Computed values

Compound & Theory & V/N [Å^3/atom] & experiment \\
\hline
heazlewoodite (Ni₃S₂) & OFR2 & 13 & volume 13.60 Å³/atom (diffraction) \\